Simulation summary

| Crystal | Space group | System | Functional | Remark | Result | measured |
|---|---|---|---|---|---|---|
| TiMo6 | Fmmm, No. 69 | (010) in-plane biaxial strain of -2.4% | PBEsol | - | density of states within about 0.2 eV of the Fermi level 0.690 states/eV per atom; mean in-plane stress, positive in tension -10.75 GPa | - |
| HfPtSe2Te2 | P2/m, No. 10 | - | r2SCAN+D3(BJ) | - | density of states within about 0.2 eV of the Fermi level 0.143 states/eV per atom | - |
| MnFeNi6 | P4/mmm, No. 123 | (001) in-plane biaxial strain of -2% | PBEsol | - | density of states within about 0.2 eV of the Fermi level 0.769 states/eV per atom; spin polarisation near the Fermi level -31.94 %; largest spin moment on one atom 3.154 μB; energy relative to the unstrained cell 8.199 meV/atom; mean in-plane stress, positive in tension -6.403 GPa | - |
| TiYAl2O6 | P-3m1 | - | r2SCAN | - | density of states within about 0.2 eV of the Fermi level 0.249 states/eV per atom; spin polarisation near the Fermi level 100 %; largest spin moment on one atom 0.891 μB | - |
| PdAu6BiIn2 | P3m1 | - | AM05 | - | density of states within about 0.2 eV of the Fermi level 0.375 states/eV per atom | - |
| TiIn | Pm-3m, No. 221 | - | AM05 | doubtful | density of states within about 0.2 eV of the Fermi level 1.507 states/eV per atom; largest spin moment on one atom 0.000 μB | - |
| SnWS4 | P2/m, No. 10 | - | r2SCAN+rVV10 | - | density of states within about 0.2 eV of the Fermi level 0.275 states/eV per atom | - |
| Li6CTe | P-6m2, No. 187 | - | PBE+SOC | - | density of states within about 0.2 eV of the Fermi level 0.102 states/eV per atom | - |
| Ni3Al | Pm-3m, No. 221 | with the lattice vectors of Pt3Al | LDA | - | density of states within about 0.2 eV of the Fermi level 1.241 states/eV per atom; mean Fermi velocity 1.876 10⁵ m/s; spin polarisation near the Fermi level -51.93 %; largest spin moment on one atom 0.271 μB | unstrained Ni3Al (cubic Cu3Au type (L1_2), Pm-3m): ordered moment 0.075 μB (for Ni, magnetisation) |
| LaMnSi2 | Cmcm, No. 63 | (100) in-plane biaxial strain of +1.2% | RPBE | - | density of states within about 0.2 eV of the Fermi level 0.386 states/eV per atom; spin polarisation near the Fermi level -14.55 %; largest spin moment on one atom 1.963 μB | unstrained LaMnSi2 (TbFeSi2 type, Cmcm): ordered moment 2.07 μB (for Mn, neutron diffraction) |
| Co4GePt | P-6m2, No. 187 | - | r2SCAN | - | density of states within about 0.2 eV of the Fermi level 0.987 states/eV per atom; spin polarisation near the Fermi level -65.61 %; largest spin moment on one atom 2.039 μB | - |
| La2TiScO6 | P4/mmm, No. 123 | - | LDA | - | density of states within about 0.2 eV of the Fermi level 0.381 states/eV per atom | - |
| ZrPdSe4 | P2/m, No. 10 | - | LDA | - | density of states within about 0.2 eV of the Fermi level 0.317 states/eV per atom | - |
| Cu3Ni | Pm-3m, No. 221 | - | PBE | - | density of states within about 0.2 eV of the Fermi level 0.544 states/eV per atom; mean Fermi velocity 4.680 10⁵ m/s; shear modulus (Hill average) 51.77 GPa; Young's modulus (Hill average) 139.6 GPa; elastic constant C11 187.4 GPa; elastic constant C12 137.1 GPa | - |
| AgCuPdAl | F-43m, No. 216 | - | LDA | - | density of states within about 0.2 eV of the Fermi level 0.323 states/eV per atom; mean Fermi velocity 10.83 10⁵ m/s | - |
| half-Heusler MnPtSb | - | - | r2SCAN | - | density of states within about 0.2 eV of the Fermi level 0.301 states/eV per atom; mean Fermi velocity 8.154 10⁵ m/s; spin polarisation near the Fermi level 42.20 %; largest spin moment on one atom 4.120 μB | ordered moment 4.02 μB (half-Heusler, for Mn, spin moment only, XMCD sum rules) |
| CoPt2Ni | Cm, No. 8 | -1.5% [100] uniaxial strain, lateral dimensions fixed | PBEsol | - | density of states within about 0.2 eV of the Fermi level 1.164 states/eV per atom; mean Fermi velocity 2.858 10⁵ m/s; spin polarisation near the Fermi level -53.48 %; largest spin moment on one atom 1.856 μB; energy relative to the unstrained cell 4.112 meV/atom; uniaxial stress, positive in tension -6.692 GPa | - |
| rock salt NbC | - | - | WC | - | density of states within about 0.2 eV of the Fermi level 0.363 states/eV per atom; mean Fermi velocity 8.131 10⁵ m/s | - |
| MnPtTe2 | Pmma, No. 51 | +2% [100] uniaxial strain, lateral dimensions fixed | r2SCAN | doubtful: it relaxed to a cell whose proportions differ from the given one's by over 8% | density of states within about 0.2 eV of the Fermi level 0.541 states/eV per atom; spin polarisation near the Fermi level -4.36 %; largest spin moment on one atom 4.298 μB; energy relative to the unstrained cell 1.579 meV/atom; uniaxial stress, positive in tension 1.168 GPa | - |
| AuIn | P4/mmm, No. 123 | Cmmm starting structure | PBE | doubtful | density of states within about 0.2 eV of the Fermi level 0.282 states/eV per atom; mean Fermi velocity 11.88 10⁵ m/s | - |
| TaPtGe | P4/nmm, No. 129 | at 6 GPa | LAK | - | density of states within about 0.2 eV of the Fermi level 0.632 states/eV per atom | - |
| ordered Si0.5Sn0.5 | R3m, No. 160 | -2.25% strain applied along the [11-20] axis | revPBE+D3(BJ) | - | density of states within about 0.2 eV of the Fermi level 0.109 states/eV per atom | - |
| Al4As2NSb | Pm | - | PBEsol | - | density of states within about 0.2 eV of the Fermi level 0.115 states/eV per atom | - |
| SnPb3 | Fm-3m, No. 225 | - | PBEsol | - | density of states within about 0.2 eV of the Fermi level 0.564 states/eV per atom | - |